DFT results

With r2SCAN, we obtain for zinc blende CdSe [F-43m] a cell volume per atom of 28.9 Å^3/atom. As measured, CdSe (P63mc) has a volume of 28.05 Å³/atom (diffraction).
Calculations on rhombohedral Mn [R-3m] with MEAM (force field) yield a cell volume per atom of 12.5 Å^3/atom. Experiment gives Mn (I-43m) a volume of 12.21 Å³/atom (298 K, diffraction).
With r2SCAN+rVV10, we obtain for Gd2S3-type Sc2O3 [Pnma] a cell volume per atom of 10.2 Å^3/atom. Measurements on Sc2O3 (Ia-3) find a volume of 11.92 Å³/atom (diffraction).
Calculations on tetragonal Tl2NiBr4 [P4/mmm] with r2SCAN yield a cell volume per atom of 34.2 Å^3/atom.
Calculations on Cs3ReO4 [I-42m] with MACE-MPA-0 (machine-learned potential) yield a cell volume per atom of 24.7 Å^3/atom.
Calculations on monoclinic Ag3Rh3Co6Al4 [Cm] with r2SCAN yield a cell volume per atom of 13.4 Å^3/atom.
With r2SCAN, we obtain for Ti4Ta3VN4 [I4mm] a cell volume per atom of 12.4 Å^3/atom.
Calculations on hexagonal PdCu2Sn2 [P-6m2] with r2SCAN+SOC yield a cell volume per atom of 18.0 Å^3/atom.
With MEAM (force field), we obtain for trigonal MnFe4Co [P3m1] a cell volume per atom of 11.7 Å^3/atom.
With HSE06, we obtain for orthorhombic Li2AgAsSe2S2 [Fmm2] a cell volume per atom of 22.5 Å^3/atom.
With PBEsol, we obtain for rhombohedral AuInSn2 [R3m] a cell volume per atom of 25.7 Å^3/atom.
With PET-OMat-S+D3(BJ) (machine-learned potential), we obtain for orthorhombic CdZnS2 [Pmn2_1] a cell volume per atom of 22.1 Å^3/atom.
With PET-OMat-S (machine-learned potential), we obtain for Zr3Ti3Ge2Si [P-62m] a cell volume per atom of 18.1 Å^3/atom.
Calculations on monoclinic Mg2Cd4Se5Te [Cm] with PBEsol yield a cell volume per atom of 28.6 Å^3/atom.
Calculations on Pd2AgGa [P4/mmm] with PBEsol yield a cell volume per atom of 14.8 Å^3/atom.
With PET-OMat-S (machine-learned potential), we obtain for tetragonal Ta4Ir5Zn [P4/mmm] a cell volume per atom of 15.8 Å^3/atom.
Calculations on monoclinic Y4SnSbSe2 [P2/m] with PET-OMat-S (machine-learned potential) yield a cell volume per atom of 27.2 Å^3/atom.
Calculations on trigonal LaAgSeSO8 [P3m1] with r2SCAN yield a cell volume per atom of 15.8 Å^3/atom.
With vdW-DF3-opt1, we obtain for alpha-Nb2C [Pnma] a cell volume per atom of 13.9 Å^3/atom.
With r2SCAN, we obtain for tetragonal LiMn2Rh3 [P4/mmm] a cell volume per atom of 13.2 Å^3/atom.
Calculations on monoclinic Ti2TaSi4Ge2 [C2] with HSE06 yield a cell volume per atom of 14.6 Å^3/atom.
Calculations on Cs3Ag2Cl3Br2 [I4/mmm] with PET-OMat-S (machine-learned potential) yield a cell volume per atom of 38.5 Å^3/atom.
With PBEsol, we obtain for Mg2ScPd [F-43m] a cell volume per atom of 18.4 Å^3/atom.
Calculations on Au with EAM (force field) yield a cell volume per atom of 17.0 Å^3/atom. When it is measured, the volume is 16.88 Å³/atom (293 K, diffraction).
With PET-OMat-S (machine-learned potential), we obtain for tetragonal Mn5FeCo4 [P4/mmm] a cell volume per atom of 11.4 Å^3/atom.
Calculations on InSb3S6 [Cmc21] with PET-OMat-S+D3(BJ) (machine-learned potential) yield a cell volume per atom of 24.2 Å^3/atom.
With Stillinger-Weber (force field), we obtain for Zn3Hg3Se4Te2 [Cm] a cell volume per atom of 27.2 Å^3/atom.
Calculations on monoclinic Li6AsPS2Se6 [Cm] with PBEsol yield a cell volume per atom of 22.0 Å^3/atom.
Calculations on V2Co [I4/mcm] with HSE06 yield a cell volume per atom of 12.2 Å^3/atom.
Calculations on V2Al3 [P4/m] with SevenNet-l3i5 (machine-learned potential) yield a cell volume per atom of 14.5 Å^3/atom.
With PBEsol, we obtain for hexagonal MgYZn [P-62m] a cell volume per atom of 21.9 Å^3/atom.
With r2SCAN, we obtain for tetragonal LuScCu2O2S2 [P4mm] a cell volume per atom of 14.1 Å^3/atom.